Computed values

compound & symmetry & system & experimental value & theory & remark & calculated band gap [eV] \\
\hline
ordered AlAs0.5P0.5 & R3m & - & - & r²SCAN & - & 1.7 \\
AlGaInAs3 & P3m1 & uniaxial strain ε = +1.5% along [11-20] & - & r²SCAN & - & 0.3 \\
Pt2Al3 & P-3m1 & - & - & rVV10 & - & 0.0 \\
ZnAl2GeN4 & Pm & on the lattice of ZnAl2SnN4 & - & HSE06@PBE & - & 2.5 \\
GaIn2P3 & Imm2 & uniaxial strain ε = +1.5% along [100] & - & HSE06@PBE & - & 1.8 \\
Si-XII & - & - & Si (cubic, Fd-3m): band gap 1.12 eV (298 K) & PBEsol0 & - & 0.7 \\
Sb4OSe4Te & Cm & - & - & HSE06 & doubtful: the step to a band edge, which was taken from another method's bands, may not hold here & 0.0 \\
ordered PbSe0.5Te0.5 & C2/m & atomic ordering with C2/m symmetry & PbSe0.5Te0.5 (alloy, Fm-3m): band gap 0.3 eV (300 K, optical gap) & PBE0 & - & 1.3 \\
orthorhombic PtSi & - & uniaxial strain ε = +3% along [100] & unstrained PtSi (B31, Pnma): band gap 0 eV (a metal, no gap) & r²SCAN & - & 0.0 \\
B2 RuAl & Pm-3m & -1% biaxial strain in the (111) plane & unstrained RuAl (Pm-3m): band gap 0 eV (metallic, no gap) & rev-vdW-DF2 & - & 0.0 \\
BAl3N2P2 & Pm & - & - & PBEsol & - & 0.6 \\
Al2LuLaO6 & I-42m & (001)-plane biaxial strain: +2% & - & PBEsol & - & 4.0 \\
4H-SiC & - & - & band gap 3.23 eV (4H, approximate) & PBE0@PBE & - & 3.8 \\
PbGeSe3 & P3m1 & (0001)-plane biaxial strain: +3% & - & rVV10 & - & 0.0 \\
rhombohedral TiBaO3 & - & -1.5% strain along [0001], no Poisson relaxation & TiBaO3 (P4mm): band gap 3.2 eV (undoped) & PBE & - & 2.4 \\
Nb2WV2C5 & R-3m & (0001)-plane biaxial strain: -2% & - & PBE & - & 0.0 \\
ordered WGe0.6Si1.4 & Fmm2 & (001)-plane biaxial strain: +0.75% & - & PBE & - & 0.0 \\
AlGaInN3 & Cm & (010)-plane biaxial strain: -2.4% & - & HSE06@PBE & - & 2.6 \\
Pb6OSe5 & C2/m & cell parameters taken from Pb6OS5 & - & r²SCAN & - & 0.3 \\
AlSb & Immm & - & AlSb (F-43m): band gap 1.65 eV (300 K) & HSE06 & - & 0.0 \\
GeZrO4 & P-4m2 & under 4 GPa & - & HSE06@PBE & - & 2.6 \\
SrCu2O2 & I41/amd & - & band gap 3.3 eV (298 K) & LDA & - & 1.7 \\
ordered Ba0.5Ca0.5ZrO3 & P4/mmm & under 2 GPa & - & PBEsol & - & 3.2 \\
InAlB2Sb4 & Cm & -2% biaxial strain in the (001) plane & - & TPSS & - & 0.0 \\
Ti2ZrPb3O9 & Pmm2 & - & - & vdW-DF & - & 2.3 \\
Ta2O5 & Pmm2 & - & Ta2O5 (phase not stated): band gap 4.1 eV (approximate value) & r²SCAN & - & 2.5 \\
Al4CuTi & Amm2 & (001)-plane biaxial strain: -0.5% & - & PBE & - & 0.0 \\
ordered GaSb0.25As0.5P0.25 & P-42m & cell parameters taken from Al4SbAs2P & - & PBEsol & doubtful: the gap is so narrow that the bands may be crossed or inverted & 0.1 \\
SnMg4N4 & P-43m & - & - & HSEsol & - & 1.8 \\
TaN & P-62m & (0001)-plane biaxial strain: +3% & unstrained TaN (ε, hexagonal, P-62m): band gap 0 eV (a metal, no gap) & AM05 & - & 0.0 \\
ordered BeI1.25Br0.75 & P1 & under 1.5 GPa & - & HSE06@PBE & - & 4.9 \\
ordered Ge0.125Si0.875 & P-4m2 & - & - & GFN1-xTB (tight binding) & - & 0.4 \\